Ca₂RhPt₃Sn₄ [P4̄m2], neutral rhodium-on-platinum antisite defect (4-fold site), 30-atom supercell; HSE; density of states N(E) averaged over approximately E_F ± 0.4 eV: 0.325 states/eV per atom
Y₃PtAu₂In₃ [P31m]; LDA; density of states N(E) averaged over approximately E_F ± 0.4 eV: 0.531 states/eV per atom
Co₂AlSi₂ [P3̄m1], tin incorporated on the aluminum sublattice, 1 in every 9 substituted; GGA-PBEsol; density of states N(E) averaged over approximately E_F ± 0.4 eV: 0.325 states/eV per atom
gamma-Nb₄N₃ [I4/mmm], manganese incorporated on the niobium sublattice (5-fold site), 1 in every 20 substituted; r2SCAN+rVV10; density of states N(E) averaged over approximately E_F ± 0.4 eV: 0.389 states/eV per atom; degree of spin polarisation around E_F: 1.33 %; net spin magnetisation per cell: 3.765 μ_B; highest spin magnetic moment among all atomic sites: 3.863 μ_B
TiWN₂ [P3m1]; optB88-vdW; density of states N(E) averaged over approximately E_F ± 0.4 eV: 0.590 states/eV per atom
D03 Fe₃Ge; GGA-PBEsol; density of states N(E) averaged over approximately E_F ± 0.4 eV: 0.888 states/eV per atom; degree of spin polarisation around E_F: -0.41 %; highest spin magnetic moment among all atomic sites: 2.522 μ_B; MAE (positive for easy axis): 0.000 meV/atom; magnetocrystalline anisotropy energy density (positive for an easy axis): 0.000 MJ/m³; orbital magnetic moment of the most magnetic element: 0.031 μ_B; vs measured: Fe3Ge (Pm-3m): ordered moment 2.2 μB (for Fe, by magnetisation measurements)
Nb₂RuIr₃ [P2/m]; HSE; density of states N(E) averaged over approximately E_F ± 0.4 eV: 0.326 states/eV per atom
Ca2Rh3As [R-3m]; rev-vdW-DF2; density of states N(E) averaged over approximately E_F ± 0.4 eV: 0.555 states/eV per atom